GaMn$_{3}$ (Pm-3m) by r²SCAN (remark: the magnetic order is undecided) -> largest atom-resolved magnetic moment 3.63 Bohr magnetons, saturation magnetization 0.00 T, spin polarization ratio at the Fermi energy (absolute value) 0.00 %, energy of the lowest non-ferromagnetic order relative to the ferromagnetic state -69 meV per magnetic atom; vs experimental value: GaMn3 (D0_22, I4/mmm): ordered moment 3.29 μB (for Mn, 2b site, total magnitude, tilted 21 deg from c-axis, neutron diffraction), saturation magnetisation 0.23 T (298 K)
Ti$_{2}$Ca$_{3}$O$_{6}$ (C2/m), double counting: following, bands: r2scan, kelvin: 600 by r2SCAN+DMFT at 600 K, paramagnetic -> computed energy gap of the paramagnetic state from dynamical mean-field theory 1.5 eV, maximum single-axis long-lived local moment of the paramagnetic phase from DMFT 0.96 Bohr magnetons, highest DMFT-calculated instantaneous local moment along the quantization axis 1.31 Bohr magnetons
Fe13Sn3 (Pm-3m) by r²SCAN -> rigidity modulus 46 GPa, E 125 GPa
HfFeMnN$_{3}$ (Pnma) by r²SCAN -> mean atomic volume 10.6 Å³ per atom
GaNi$_{3}$Si$_{2}$ (P6/mmm) by r²SCAN -> net magnetization 0.00 μ_B/atom
Cu$_{2}$Te (copper(I) telluride) (P-3m1) by r²SCAN -> mean atomic volume 19.6 Å³ per atom
TiAlLiSe$_{4}$ (I-4) by HSEsol -> computed bandgap energy 2.33 eV
Mn3B2N (Cmmm), double counting: fixed, bands: pbesol, kelvin: 600 by PBEsol+DMFT at 600 K with a fixed double counting -> magnetic-ion PDOS normalized to the total DOS at the poorer DMFT gap edge (0 when the gap is absent or determined by a wide band) 0.00 %
Fe2UO6 (#162) by r2SCAN+U -> incompressibility 202 GPa
CsAuBr3 (#12) by HSE06 -> computed bandgap energy 1.74 eV; vs experimental value: CsAuBr3 (I4/mmm): band gap 1.6 eV (optical measurement)
InPaO4 (C2/c) by DD-r2SCANH with spin-orbit coupling -> offset of the lowest direct gap above the band gap computed with DD-r²SCANH 0.05 eV
orthorhombic NbCaO$_{3}$, (012) facet by r²SCAN -> workfunction 2.51 eV